| Compound | Symmetry | expt. | Functional | Relative coherence contribution to the lattice thermal conductivity at room temperature (dispersion-corrected r2SCAN) [%] | Ratio of maximum to minimum directional lattice thermal conductivity at room temperature from the Boltzmann transport equation with the r2SCAN functional | Smallest principal value of the lattice thermal conductivity tensor at room temperature from the Boltzmann transport equation with r²SCAN [W/m·K] | Mean relative phonon linewidth at room temperature (dispersion-corrected r2SCAN) [%] | Direction-averaged lattice contribution to the thermal conductivity at room temperature from Boltzmann transport theory at the r2SCAN level [W/m·K] |
|---|---|---|---|---|---|---|---|---|
| wurtzite CdTe | P63mc | CdTe (F-43m): thermal conductivity 7.5 W/(m K) (300 K) | Boltzmann equation in r²SCAN+rVV10 | 1.44 | 1.06 | 3.86 | 3.0 | 3.94 |
| chalcopyrite MgSiP2 | - | - | Boltzmann equation in r²SCAN+rVV10 | 0.98 | 1.05 | 24.73 | 0.6 | 25.47 |
| AgZnInTe3 | Cm | - | Boltzmann equation in r²SCAN+rVV10 | 2.86 | 1.25 | 2.16 | 2.9 | 2.40 |